Simulation summary

We ran r2SCAN meta-GGA on orthorhombic SiAs2 [Pbam] and found that its non-SOC r2SCAN band gap is 1.19 eV. When Cu2Fe3Sb(PO4)6 [P1] is calculated with HSE06 hybrid DFT, the maximum absolute site-projected moment within Fe spheres is 4.06 μ_B and the maximum absolute site-projected moment within Cu spheres is 0.81 μ_B. We ran r2SCAN meta-GGA on HfTa₄W [No. 12] and found that its atomic volume is 18.2 Å³/atom. When the 119Sn nuclear gamma resonance (NGR) spectrum of BaCuSn₂ [No. 63] is calculated with r2SCAN meta-GGA, the Sn Mössbauer shift δ (w.r.t. CaSnO₃ or SnO₂) is 2.13 mm/s, the quadrupole splitting (QS) at the Sn site is -0.51 mm/s, the EFG tensor eigenvalue Vzz for Sn is 6.09 ×10²¹ V/m² and the EFG asymmetry parameter η at the Sn site is 0.14. When Rb2KAg3Bi2 [R-3m] is calculated with r2SCAN+rVV10, the atomic volume is 33.2 Å³/atom. We ran r2SCAN meta-GGA on Ag5F2 [C2/m] and found that its L* is 70, its CIELAB a* is 3, its CIE b* is 9 and its CIELAB chroma C* is 10. We ran r2SCAN meta-GGA on Rb₃Ba₂RuO₆ [No. 12] and found that its Ru–O nearest-neighbor distance is 2.02 Å, its Ba–O nearest-neighbor distance is 2.65 Å and its Rb–O nearest-neighbor distance is 2.76 Å. When Pb₅SnSe₆ [No. 12] is calculated with r2SCAN+rVV10 shifted to the HSE06 gap, the refractive index n for 589 nm light polarised at 32° to the c axis is 5.29, the nb(589 nm) is 5.43 and the refractive index at 589 nm in a direction 51° from the a axis is 5.46. When MnRhAl₂ [No. 123] is calculated with r2SCAN meta-GGA, the EFG tensor eigenvalue Vzz for Al is -0.35 ×10²¹ V/m², the EFG asymmetry parameter η at the Al site is 0.00, the modulus of the aluminum nuclear quadrupole coupling e²Qq/h is 1.25 MHz and the Al NQR frequency ν_NQR (highest line) is 0.374 MHz. When ZrI₄ [No. 15] is calculated with r2SCAN+rVV10, the B/G is 1.69, the P-wave velocity VP is 2.10 km s⁻¹, the shear wave velocity is 1.21 km s⁻¹, the average acoustic velocity is 1.34 km s⁻¹, the characteristic Debye temperature Θ is 116 K and the amorphous limit of the lattice thermal conductivity is 0.21 W m-1 K-1. We ran r2SCAN meta-GGA on Sc2NiGe2 [P4/mbm] and found that its average partial charge on scandium by Bader partitioning is 1.47 e, its average partial charge on nickel by Bader partitioning is -0.65 e and its average partial charge on germanium by Bader partitioning is -1.15 e. When NiIr₅ [No. 59] is calculated with r2SCAN meta-GGA, the atomic volume is 13.7 Å³/atom. We ran r2SCAN+rVV10 on Ca₂GeTe₃ [No. 71] and found that its atomic volume is 30.3 Å³/atom. When Cu₃Al [No. 139] is calculated with r2SCAN meta-GGA, the reflectance at 450 nm is 51 %, the reflectance at 550 nm is 36 %, the reflectance at 633 nm is 87 % and the reflectance at 650 nm is 89 %. When SrMgIn₁₁ [No. 12] is calculated with r2SCAN meta-GGA, the unscreened plasma frequency is 5.34 eV, the √⟨v_F²⟩ is 8.40 ×10⁵ m/s, the ρ0 × λ is 15.4 ×10⁻¹⁶ Ω m², the ħω_p,min is 5.17 eV, the highest plasma frequency ωp in any direction is 5.56 eV and the electrical resistivity times electron mean free path (ρ·λ) for transport along the best axis is 14.5 ×10⁻¹⁶ Ω m². We ran r2SCAN meta-GGA on PdSn₄ [No. 125] (remark: metallic, and in good metals electrons carry most of the heat) and found that its B/G is 3.00, its P-wave velocity VP is 3.36 km s⁻¹, its shear wave velocity is 1.61 km s⁻¹, its average acoustic velocity is 1.81 km s⁻¹, its characteristic Debye temperature Θ is 186 K and its amorphous limit of the lattice thermal conductivity is 0.44 W m-1 K-1. Experiment gives PdSn4 (orthorhombic PtSn4-type, Ccce) a Debye temperature of 230 K (single crystal, calorimetric, relaxation calorimetry). When C₆H₁₁NO₃ [No. 4] is calculated with r2SCAN+rVV10, the H–O nearest-neighbor distance is 0.99 Å, the H–N nearest-neighbor distance is 1.06 Å, the C–H nearest-neighbor distance is 1.09 Å and the C–O nearest-neighbor distance is 1.25 Å. When Zr4PdPt [P4/mcc] is calculated with r2SCAN meta-GGA, the calculated SOC-corrected band gap is 0.00 eV. We ran r2SCAN meta-GGA on La₂Rh₆As₃ [No. 189] and found that its Rh–As nearest-neighbor distance is 2.44 Å and its La–Rh nearest-neighbor distance is 2.91 Å. We ran r2SCAN shifted to the HSE06 gap on Hf2ON2 [P1] and found that its refractive index at 589 nm in a direction 34° from the a axis is 2.57, its index of refraction at 589 nm along a principal axis tilted 33° from b is 2.58 and its refractive index n for 589 nm light polarised at 40° to the c axis is 2.60. We ran r2SCAN meta-GGA on CoAu₃Zn₄ [No. 123] and found that its magnetic moment per atom is 0.00 μB/atom. When ZnS [No. 156] is calculated with r2SCAN meta-GGA, the conduction-band effective mass parallel to the ab plane is 0.21 m₀ and the c-axis electron effective mass is 0.21 m₀. In the lab, ZnS (wurtzite, P63mc) shows an electron mass of 0.28 m_e (in the basal plane) and an electron mass of 0.28 m_e (along c). We ran r2SCAN meta-GGA on La₅IrGe₂N [No. 36] and found that its 5d-projected electron count per La site in the occupied bands is 1.9, its occupied La 5d band center relative to the Fermi level is -2.26 eV, its 4f-projected electron count per La site in the occupied bands is 0.2, its occupied La 4f band center relative to the Fermi level is -1.86 eV, its 5d-projected electron count per Ir site in the occupied bands is 8.0 and its occupied Ir 5d band center relative to the Fermi level is -2.70 eV. When AgGa3Sn [P21/m] is calculated with r2SCAN meta-GGA, the unscreened plasma energy of the conduction electrons is 6.48 eV, the lowest principal unscreened plasma frequency is 5.60 eV, the energy of the lowest plasmon mode is 13.21 eV, the plasmonic quality factor −ε1/ε2 at 633 nm is 1.1, the solar energy absorption of an opaque layer is 21 % and the T_vis of a 10 nm film is 15 %.